Simulation summary

anti-CdI2-type Ti2O [P-3m1], at 6 GPa
functional: LAK
volume: 12 Å³ per atom

defect chalcopyrite CdIn2Te4 [I-4]
functional: DFT (LDA)
remark: doubtful
mean electronic relative permittivity: 11.05
long-wavelength refractive index (mean over directions): 3.324

SnSi<sub>5</sub>Ge<sub>6</sub> [C2, no. 5], +3% uniaxial strain along [010], other dimensions held
functional: DFT-PBE
energy relative to the unstrained cell: 7.539 meV/atom
uniaxial stress, positive in tension: 3.415 GPa

Hg<sub>2</sub>AsF [R3m, no. 160]
functional: SevenNet-0 (machine-learned potential)
remark: doubtful: it relaxed to a cell whose proportions differ from the given one's by over 8%; without LO-TO splitting
highest zone-center phonon: 186 cm⁻¹

Cs<sub>2</sub>PbSnI<sub>6</sub> [Pmc2<sub>1</sub>, no. 26], -0.75% biaxial strain in the (001) plane
functional: DFT (LDA)
electron effective mass: 0.46 electron masses

HfTiV<sub>2</sub>Si<sub>4</sub> [Pm, no. 6]
functional: DFT-PBE
remark: doubtful: it includes the strain energy of another functional's geometry
formation energy: -0.6 eV per atom

ordered In<sub>0.8</sub>Al<sub>0.2</sub>Sb [I-4, no. 82]
functional: DFT (LDA)
remark: doubtful: it includes the strain energy of another functional's geometry
formation energy: -0.1 eV per atom

MgZrRuAl [F-43m]
functional: SevenNet-l3i5 (machine-learned potential)
lowest optical phonon at the zone centre (negative if imaginary): 80.16 cm⁻¹

antiperovskite Fe<sub>3</sub>RhN, -0.5% biaxial strain in the (001) plane
functional: HSEsol
magnetic moment: 2.0 μB per atom
measured: unstrained Fe3RhN (Pm-3m): saturation moment per atom 1.66 μB (powder, saturation magnetisation)

TiTaGe<sub>2</sub> [Pmm2, no. 25], +2.4% biaxial strain in the (001) plane
functional: DFT-PBE
density of states within about 0.2 eV of the Fermi level: 0.471 states/eV per atom
mean Fermi velocity: 5.967 10⁵ m/s

TiNb<sub>2</sub>MoN<sub>4</sub> [P-3m1, no. 164], -0.5% biaxial strain in the (0001) plane
functional: DFT-PBEsol
strain normal to the (0001) plane: 0.233 %

CsCaI2Br [Pmmm], -2% biaxial strain in the (001) plane
functional: DFT (LDA)
volume: 36 Å³ per atom

CaTi<sub>2</sub>SnO<sub>6</sub> [P4/mmm, no. 123]
functional: DFT-PBEsol
elastic constant C33: 337.5 GPa
elastic constant C44: 92.93 GPa

Pb7SeTe6 [C2/m], +0.8% biaxial strain in the (001) plane
functional: DFT-PBEsol
computed smallest direct gap: 0.571 eV

Li<sub>2</sub>AsPS<sub>6</sub> [Cm, no. 8], +3% biaxial strain in the (100) plane, other dimensions held
functional: DFT (r2SCAN)
remark: doubtful
hole mass (harmonic mean over directions): 1.096 m_e

CrSi2 [P6422], -0.75% biaxial strain in the (0001) plane
functional: DFT-PBE
lattice constant a: 4.380 Å
lattice constant c: 6.397 Å
density: 5.070 g/cm³
mean distance to the nearest neighbour: 2.478 Å
shortest distance from Cr to its first shell of neighbours: 2.480 Å
longest distance from Cr to its first shell of neighbours: 2.533 Å
measured: unstrained CrSi2 (P6222): density 4.98 g/cm³ (300 K); unstrained CrSi2 (hexagonal, P6222): a = 4.431, c = 6.371 Å